Computed values

Formula & Space group & Case & Functional & Result & experiment \\
\hline
gamma-phosphorus(V) nitride & Imm2, orthorhombic & pressure: 4 GPa & PBEsol & lattice constant a 2.609 Å; lattice constant b 12.76 Å; lattice constant c 4.331 Å; density 3.754 g/cm³; mean distance to the nearest neighbour 1.662 Å; shortest distance from P to its first shell of neighbours 1.581 Å & P3N5 (Imm2): a = 2.613, b = 12.872, c = 4.4 Å (diffraction, on the paper's own axes); P3N5 (γ, Imm2) at ambient pressure: density 3.65 g/cm³ \\
rutile SnO2 & P42/mnm & at 4 GPa & PBEsol & lattice constant a 4.731 Å; lattice constant c 3.202 Å; density 6.984 g/cm³; mean distance to the nearest neighbour 2.047 Å; mean distance from the Sn site to its 6 nearest neighbours 2.056 Å & SnO2 (P42/mnm) at ambient pressure: a = 4.74, c = 3.187 Å (powder, room-temperature XRD); SnO2 (tetragonal, P42/mnm) at ambient pressure: density 6.9 g/cm³ \\
W$_2$NbTaO$_8$ & Pm, monoclinic & uniaxial strain ∥ [001]: +3% & r²SCAN & lattice constant a 4.859 Å; lattice constant b 2.759 Å; lattice constant c 10.24 Å; density 9.313 g/cm³; mean distance to the nearest neighbour 1.989 Å; shortest distance from Nb to its first shell of neighbours 2.025 Å & - \\
InP3O9 & Cc & +1.6% biaxial strain in the (001) plane & PBE & lattice constant a 14.04 Å; lattice constant b 6.801 Å; lattice constant c 9.807 Å; density 3.161 g/cm³; mean distance to the nearest neighbour 1.574 Å; shortest distance from P to its first shell of neighbours 1.495 Å & unstrained InP3O9 (monoclinic, Cc): density 3.41 g/cm³ (experimental density) \\
MgSnN2 & P3m1 & - & PBEsol & lattice constant a 3.420 Å; lattice constant c 5.543 Å; density 5.058 g/cm³; mean distance to the nearest neighbour 2.047 Å; shortest distance from Mg to its first shell of neighbours 2.062 Å; longest distance from Mg to its first shell of neighbours 2.142 Å & - \\
β-indium(II) selenide & P6$_3$/mmc, hexagonal & - & PBE+D3(BJ) & lattice constant a 4.027 Å; lattice constant c 16.74 Å; density 5.476 g/cm³; mean distance to the nearest neighbour 2.658 Å & a = 4, c = 16.62 Å (powder, X-ray diffraction), density 5.55 g/cm³ (hexagonal) \\
Ta$_2$O$_4$S & C2/m, monoclinic & pressure: 6 GPa & PBEsol & lattice constant a 8.350 Å; lattice constant b 7.333 Å; lattice constant c 5.722 Å; density 5.515 g/cm³; mean distance to the nearest neighbour 1.936 Å; shortest distance from O to its first shell of neighbours 1.836 Å & - \\
Zr$_3$Hf$_2$CN$_4$ & R$\bar{3}$m, rhombohedral & +0.5% (0001) biaxial strain & r²SCAN & lattice constant a 3.258 Å; lattice constant c 39.53 Å; density 9.582 g/cm³; mean distance to the nearest neighbour 2.290 Å; shortest distance from N to its first shell of neighbours 2.285 Å; longest distance from N to its first shell of neighbours 2.310 Å & - \\
NbZrHfN$_3$ & Imm2, orthorhombic & - & PBE & lattice constant a 3.196 Å; lattice constant b 4.503 Å; lattice constant c 9.650 Å; density 9.677 g/cm³; mean distance to the nearest neighbour 2.235 Å; shortest distance from Zr to its first shell of neighbours 2.256 Å & - \\
Ni$_2$FeMn & Pmmm, orthorhombic & -1.5% (010) biaxial strain & PBEsol & lattice constant a 2.440 Å; lattice constant b 3.587 Å; lattice constant c 4.875 Å; density 8.882 g/cm³; mean distance to the nearest neighbour 2.423 Å; shortest distance from Fe to its first shell of neighbours 2.437 Å & - \\
CsInCl4 & P42/nmc & -1.5% biaxial strain in the (001) plane & PBEsol & lattice constant a 7.079 Å; lattice constant c 8.802 Å; density 2.933 g/cm³; mean distance to the nearest neighbour 2.562 Å; shortest distance from Cs to its first shell of neighbours 3.554 Å; longest distance from Cs to its first shell of neighbours 3.554 Å & - \\
ReMo$_3$S$_8$ & P$\bar{6}$m2, hexagonal & pressure: 3 GPa & PBE+D3(BJ) & lattice constant a 3.117 Å; lattice constant c 23.33 Å; density 6.181 g/cm³; mean distance to the nearest neighbour 2.389 Å; shortest distance from S to its first shell of neighbours 2.388 Å; longest distance from S to its first shell of neighbours 2.390 Å & - \\